Computed values

Task: estimate the LDA result for Sc₂YN₃ (space group I4/mmm, #139).
Answer: volume 12.0 Å³ per atom

Task: estimate the PET-OMAD-S (machine-learned potential) result for K₄BeP₂ (space group R-3m, #166).
Answer: mean lattice thermal conductivity at 300 K 1.062 W/(m K), lattice thermal conductivity across the c axis at 300 K 1.075 W/(m K), lattice thermal conductivity along the c axis at 300 K 1.036 W/(m K) and mean lattice thermal conductivity at 300 K with a single isotope of each element 1.063 W/(m K)

Q: What does GGA-PBEsol give for Mg₃Sb₂ (space group P-3m1, #164) (under an applied pressure of 1 GPa)?
A: The volume is 25.3 Å³ per atom.
Measurements on Mg3Sb2 (P-3m1) at ambient pressure find a volume of 26.18 Å³/atom (diffraction).

Task: estimate the PW91 result for MoGeSi (space group Fdd2, #43) (remark: doubtful: it includes the strain energy of another functional's geometry).
Answer: energy of formation -0.12 eV per atom

Task: estimate the r²SCAN result for B₆P (space group R-3m, #166) (-1.2% (0001) biaxial strain).
Answer: mean electron mass 0.36 electron masses

Task: estimate the GGA-PBE result for AlBN₂ (space group P-4m2, #115) (+1.5% [001]/[100] shear strain) (remark: doubtful).
Answer: hole mass (harmonic mean over directions) 0.903 m_e

Q: What does LDA give for BaPb₂P₂ (space group P-3m1, #164) (remark: without LO-TO splitting)?
A: The top optical phonon is 218 cm⁻¹.

Task: estimate the GGA-PBEsol result for Nb₂AlC MAX phase (+3.6% uniaxial deformation along [0001]).
Answer: mean transverse strain -0.924 %

Q: What does optB88-vdW give for otavite (CdCO₃) (space group R-3c, #167)?
A: The volume is 11.8 Å³ per atom.
In the lab, it shows a volume of 11.39 Å³/atom (diffraction).

Task: estimate the PET-OMat-S (machine-learned potential) result for NiRhAl₂ (space group P4/mmm, #123).
Answer: volume 12.8 Å³ per atom

Q: What does LDA give for L12 YPt₃ (space group Pm-3m, #221)?
A: The energy of formation is -1.02 eV per atom.
Measurements on it find a formation enthalpy of -348 kJ/mol (give or take 0.021, by direct synthesis calorimetry).

Q: What does GGA-PBEsol give for AuCu3-type ScGa₃?
A: The density of states within about 0.2 eV of the Fermi level is 0.411 states/eV per atom, the Drude plasma energy (mean over directions) is 7.018 eV and the resistivity times mean free path, ρλ (mean over directions) is 8.806 10⁻¹⁶ Ω m².

Task: estimate the LDA result for hexagonal close-packed Pb (remark: doubtful).
Answer: mean Fermi velocity 10.78 10⁵ m/s and energy relative to the fcc structure 15.31 meV/atom

Q: What does GGA-PBEsol give for wurtzite BN (-2.4% (10-10) biaxial strain)?
A: The volume is 5.6 Å³ per atom.
As measured, unstrained BN (F-43m) has a volume of 5.91 Å³/atom (diffraction).

Q: What does GGA-PBEsol give for zincblende AlAs (-1% uniaxial deformation along [001])?
A: The hole mass (harmonic mean over directions) is 0.227 m_e, the shear modulus (Hill average) is 39.59 GPa, the Young's modulus (Hill average) is 100.7 GPa, the energy relative to the unstrained cell is 0.518 meV/atom and the uniaxial stress, positive in tension is -0.702 GPa.
In experiments on unstrained AlAs (F-43m), the shear modulus is 44 GPa and the Young's modulus is 116 GPa.

Q: What does GGA-PBEsol give for alpha-Sn (space group Fd-3m)?
A: The density of states within about 0.2 eV of the Fermi level is 0.071 states/eV per atom, the shear modulus (Hill average) is 21.61 GPa, the Young's modulus (Hill average) is 55.32 GPa, the elastic constant C11 is 62.14 GPa, the elastic constant C12 is 31.79 GPa and the elastic constant C44 is 27.39 GPa.
Experimentally, it has a C11 of 69 GPa (inelastic neutron scattering), a C12 of 29.3 GPa (gray tin, 300 K) and a C44 of 36.2 GPa (gray tin). Experimentally, Sn (tetragonal, I41/amd) has a shear modulus of 20.4 GPa (polycrystal). Experimentally, Sn (β, I41/amd) has a Young's modulus of 50 GPa.